Computed values

Crystal & Symmetry & Case & Method & Remark & Result & measured \\
\hline
MnGa4 & Im-3m & [110]–[001] shear strain: +4.5% & SevenNet-l3i5 (machine-learned potential) & not the ground state & energy relative to the unstrained cell 4.964 meV/atom; shear stress 2.009 GPa & - \\
strontium bromide (SrBr2) & R-3m & - & rev-vdW-DF2 & - & volume 36 Å³/atom & SrBr2 (P4/n): volume 32.08 Å³/atom (diffraction) \\
MgTaRh2 & Fm-3m & - & HSE12 & - & calculated band gap 0.0 eV & - \\
Pd3Ni3Ag2AuSn6 & R3 & (10-10) in-plane biaxial strain of -2% & PET-OMAD-S (machine-learned potential) & - & volume 17 Å³/atom & - \\
Mg6SnAl & P4/mmm & (100) in-plane biaxial strain of +0.5% & GGA-PBEsol & - & volume 21 Å³/atom & - \\
HfTaW2Si4 & Pmmm & - & OFR2 & - & density of states within about 0.2 eV of the Fermi level 0.531 states/eV per atom & - \\
TaNb2VO10 & Cm & P = 6 GPa & GGA-PBEsol & - & calculated smallest direct gap 1.386 eV & - \\
magnesium germanide (Mg2Ge) & P-62m & - & TASK & - & density of states within about 0.2 eV of the Fermi level 0.089 states/eV per atom & - \\